TiVO4, (010) film, about 8 Å thick ({100} on the underlying tetragonal axes), with Se for the outermost O | r2SCAN | computed band gap Eg: 0.45 eV
Ni6In2C (Fm-3m) | HSE06 | computed band gap Eg: 0.00 eV
Co₃Pt₂Al (#123), (110) surface, 7.6 Å slab | BLYP | computed band gap Eg: 0.00 eV
TiAlCl6 (R-3) | PBEsol | computed band gap Eg: 0.00 eV
Pd₃Au₄ (#71), (010) surface, 7.9 Å slab | MS0 | computed band gap Eg: 0.00 eV
Cu₄ZnAl (#12), (010) surface, 5.2 Å slab | PBEsol | computed band gap Eg: 0.00 eV
Pd₃Tl₂SeS (#160) | HSE06 | computed band gap Eg: 0.00 eV
Mn₂Fe₄Ni (#166), (112̄0) surface, 6.0 Å slab | PBEsol (remark: doubtful) | computed band gap Eg: 0.00 eV
HfGeS (#129), (100) surface, 5.4 Å slab | HSE06 | computed band gap Eg: 0.00 eV
Ti₅In₂Bi (#139) | HSE06 | computed band gap Eg: 0.00 eV
NiHfAs2 (P4/nmm), (100) surface, 5.7 Å film | HISS | computed band gap Eg: 0.00 eV
C1b MnRhSb, (110) surface, 4.2 Å slab | PBEsol | computed band gap Eg: 0.00 eV
NaAg₄Cl₅ (#139), (100) surface, 7.7 Å slab | HSE06 | computed band gap Eg: 2.92 eV
TlCuHfS₃ (#63), (110) surface, 7.1 Å slab | LDA | computed band gap Eg: 1.37 eV
Fr2VOF5 (I4mm), (100) surface, 6.3 Å film | HSE06 | computed band gap Eg: 5.04 eV
Ta₃Ru (#225) | r²SCAN+SOC | computed band gap Eg: 0.00 eV
PrSF (#129), (100) surface, 5.8 Å slab | HSEsol | computed band gap Eg: 2.60 eV; vs experiment: bulk PrSF (tetragonal, PbFCl type, P4/nmm): optical gap = 2.6 eV (diffuse reflectance)
TaMoN (Cm), (010) surface, 4.4 Å film | PBEsol+DMFT | computed band gap Eg: 0.00 eV
dibarium nitride (Ba₂N) (#166), (101̄1) surface, 13.4 Å slab | HSE06 | computed band gap Eg: 0.00 eV; vs experiment: bulk Ba2N (R-3m): band gap = 0 eV (metallic, no gap)
MgCd₂Te₃ (#36) | HSE06 | computed band gap Eg: 2.08 eV
SnAsTe3 (R3m), sheet, 2 layers | rVV10 | computed band gap Eg: 0.00 eV
Sc₃PdNi₂ (#123), (101) surface, 12.0 Å slab | HSE06 | computed band gap Eg: 0.00 eV
Ta2Co3Ni3Al4 (I4/mmm) | HSE06 | computed band gap Eg: 0.00 eV
InSbSe (#6) | HSE06+D3 | computed band gap Eg: 1.41 eV
CaAuZn₃ (#107) | HSE06 | computed band gap Eg: 0.00 eV
YAlCO (#166) | HSE06 | computed band gap Eg: 1.27 eV
BaPbI (#166) | HSE06+D3(BJ) | computed band gap Eg: 0.00 eV
PtCu₂, thin (001)-oriented layer, approximately 11 Å thick | r2SCAN | computed band gap Eg: 0.00 eV
Hg₂Zn₃S₄Te (#8) | revPBE0 | computed band gap Eg: 1.11 eV
LaAu₂GaSi (#129), (100) surface, 10.8 Å slab | HISS | computed band gap Eg: 0.00 eV
Mg₅TiIr₆ (#71), (001) surface, 6.5 Å slab | PBEsol | computed band gap Eg: 0.00 eV
Ni₄Cu₂Ag₂InSn₃ (#44) | r2SCAN | computed band gap Eg: 0.00 eV